Benchmark for Ca(OH)2 (P-3m1)

### C66
| source | value | notes |
|---|---|---|
| PBE | 33.7 GPa | calculated |
| optB86b-vdW | 36.6 GPa | calculated |
| LDA | 39.2 GPa | calculated |
| LAK | 39.3 GPa | calculated |
| vdW-DF-cx | 36.4 GPa | calculated |
| revPBE+D3 | 36.2 GPa | calculated |
| r2SCAN | 37 GPa | calculated |
| r2SCAN+D4 | 37.9 GPa | calculated |
| r2SCAN0 | 38.1 GPa | calculated |
| PBEsol | 36.1 GPa | calculated |
| r2SCAN+D3 | 38.2 GPa | calculated |
| BEEF-vdW | 32.6 GPa | calculated |
| PBE0 | 35.8 GPa | calculated |
| vdW-DF2 | 34.7 GPa | calculated |
| expt. | 35 GPa | single crystal, Brillouin scattering |
| expt. | 31.55 GPa | portlandite |
| expt. | 36.3 GPa | single crystal, Brillouin scattering |

### Poisson's ratio
| source | value | notes |
|---|---|---|
| r2SCAN | 0.249 | calculated |
| LAK | 0.254 | calculated |
| PBE | 0.238 | calculated |
| rVV10 | 0.262 | calculated |
| PBEsol | 0.267 | calculated |
| vdW-DF2 | 0.243 | calculated |
| BEEF-vdW | 0.213 | calculated |
| PBE0 | 0.228 | calculated |
| BLYP | 0.225 | calculated |
| RPBE | 0.183 | calculated |
| LDA | 0.284 | calculated |
| vdW-DF3-opt2 | 0.254 | calculated |
| PBE+D3 | 0.254 | calculated |
| r2SCAN+rVV10 | 0.256 | calculated |
| expt. | 0.305 | - |
| expt. | 0.225 | portlandite, polycrystal average from single-crystal elastic constants, Brillouin spectroscopy |

### Cohesive energy
| source | value | notes |
|---|---|---|
| r2SCAN | 4.5 eV/atom | calculated |
| PBE | 4.42 eV/atom | calculated |
| RPA, on the r2SCAN+rVV10 structure | 4.24 eV/atom | calculated |
| AFQMC | 4.457 eV/atom | calculated |
| diffusion Monte Carlo, on the r2SCAN+rVV10 structure | 4.47 eV/atom | calculated |
| r2SCAN+rVV10 | 4.57 eV/atom | calculated |
| AFQMC, on the r2SCAN+rVV10 structure | 4.46 eV/atom | calculated |
| expt. | 2097.9 kJ/mol, or 4.3487 eV per atom | 298.15 K, enthalpy of atomisation at 298 K |